GGA-PBEsol run on Gd2S3-type scandium sesquioxide in Pnma, #62 finished: volume = 10.1 A^3/atom; vs expt.: Sc2O3 (Ia-3): volume = 11.80 Å³/atom (diffraction)
HSEsol run on Ta2Ru3Rh3 in Pm, #6 finished: volume = 14.0 A^3/atom
HSEsol run on InAlGaAs2Sb in P1, #1 finished: volume = 25.9 A^3/atom
r²SCAN run on Ag2AuSn in Cmcm, #63 finished: volume = 19.5 A^3/atom